First-principles data

RPBE gives lithium cyanate (R3m) (compare: mixture) a V0 (RPBE) of 12.42 Å3/atom and an E_form (GGA-RPBE) of -0.916 eV per atom.
RPBE gives HoSeF (P4/nmm) (compare: structure) (remark: 4f levels left out) a V0 (RPBE) of 18.29 Å3/atom and an E_form (GGA-RPBE) of -2.707 eV per atom.
RPBE gives WB3P5 (P63mc) (compare: mixture) a V0 (RPBE) of 13.53 Å3/atom and an E_form (GGA-RPBE) of -0.351 eV per atom.
RPBE gives WFe4Al3 (Im-3m) (compare: mixture) a V0 (RPBE) of 12.35 Å3/atom, an E_form (GGA-RPBE) of -0.264 eV per atom and a RPBE max. site moment of 0.00 μ_B.
RPBE predicts that BaAuO2Br (Ama2) (compare: mixture) has a V0 (RPBE) of 24.05 Å3/atom and an E_form (GGA-RPBE) of -1.121 eV per atom.
RPBE predicts that orthorhombic lithium superoxide (compare: mixture) has a V0 (RPBE) of 10.31 Å3/atom, an E_form (GGA-RPBE) of -0.790 eV per atom and a RPBE max. site moment of 0.26 μ_B. When it is measured, the volume is 9.61 Å³/atom (diffraction).
RPBE predicts that Ca2BiF7 (Imm2) (compare: mixture) has a V0 (RPBE) of 15.78 Å3/atom and an E_form (GGA-RPBE) of -3.112 eV per atom.
RPBE gives Cs2Hf4O9 (C2/m) (compare: mixture) a V0 (RPBE) of 16.10 Å3/atom and an E_form (GGA-RPBE) of -2.840 eV per atom.